First-principles data

With DFT-PBE, we obtain for a neutral missing O atom (4-fold site) in calcium copper oxide (CaCu$_2$O$_3$) in Pmmn (24-atom simulation cell, with respect to the elemental phases) a formation energy of 2.7 eV.
Calculations on Li$_3$PSe$_4$ in I$\bar{4}$2m with PET-OMat-S+D3(BJ) (machine-learned potential) yield a bulk modulus K of 32 GPa.
With rSCAN, we obtain for lithium bismuth oxide (LiBiO$_3$) in R$\bar{3}$ an electron band mass of 0.38 m_e.
With DFT-PBEsol, we obtain for Au$_3$SbS$_3$ in R3c a computed energy gap of 0.8 eV.
Calculations on the (010) face of chromium palladium cobalt oxide (CrPd$_3$Co$_2$O$_6$) in C2/m (film thickness 12.8 Å) with DFT (r2SCAN) (remark: doubtful: it includes the strain energy of another functional's geometry) yield a specific surface energy of 1.5 J/m2.
With DFT-PBEsol, we obtain for the (11-20) surface of WC-type VN in P-6m2 (8.1 Å film) a specific surface energy of 3.7 J/m2.
Calculations on SrCa2AsBr3 in P4/mmm with DFT (r2SCAN) yield a ΔE$_f$ of -2.1 eV atom⁻¹.
With HSE06@PBE, we obtain for the (11$\bar{2}$0) face of ordered Cd$_{0.5}$Zn$_{0.5}$Se in R3m (film thickness 4.2 Å) a computed energy gap of 2.9 eV. When bulk Cd0.5Zn0.5Se (alloy, F-43m) is measured, the band gap is 2.1 eV (experimental value quoted from Adachi's 2009 compilation).
Calculations on the (101) face of potassium nickel sulfide (KNi$_2$S$_2$) in I4/mmm (film thickness 7.3 Å) with DFT (r2SCAN) yield a DOS near E$_F$ (about ±0.2 eV) of 0.459 states/eV per atom, a spin polarization ratio near the Fermi energy of 5.06 % and a maximum spin magnetic moment on a single atom of 0.842 Bohr magnetons.
With DFT-PBEsol, we obtain for the (11$\bar{2}$0) face of ZnCdSSe in P3m1 (film thickness 6.0 Å) a computed energy gap of 2.1 eV. Measurements on Cd0.5Zn0.5S0.5Se0.5 (wurtzite, P63mc) find a band gap of 2.43 eV (film, 300 K, optical transmission).
Calculations on the (111) face of Au in Fm$\bar{3}$m (film thickness 9.4 Å) with WC+SOC yield a DOS near E$_F$ (about ±0.2 eV) of 0.323 states/eV per atom.
With DFT (r2SCAN), we obtain for Ge substituting for Si in Si2N2O in Cmc21 (1 in 12) a unit-cell edge length a of 8.927 Å, a unit-cell parameter b of 5.523 Å, a lattice constant c of 4.878 Å, an average of the 4 shortest interatomic distances from the doping site of 1.800 Å and a ΔV$_{atom}$/V$_{atom}$ of 1.274 %.
With DFT (LDA), we obtain for the Ta-Nb-V compound Ta$_{10}$NbV in C2/m a DOS near E$_F$ (about ±0.4 eV) of 1.341 states/eV per atom.
With vdW-DF-cx, we obtain for neutral interstitial O in scandium indium gallium oxide (Sc$_2$InGaO$_6$) in R3 (40-atom host supercell) a computed maximum bandgap in the neighbourhood of the Fermi energy of 2.950 eV and a computed gap between the highest occupied and lowest unoccupied levels of 2.950 eV.
Calculations on ScIn2Al3N6 in P3m1 with DFT (r2SCAN) yield a directional harmonic mean hole mass ⟨1/m$_h$*⟩⁻¹ of 0.556 m_e.
Calculations on manganese palladium germanide (MnPdGe) in P$\bar{6}$2m with AM05 yield a ΔE$_f$ of -0.3 eV atom⁻¹.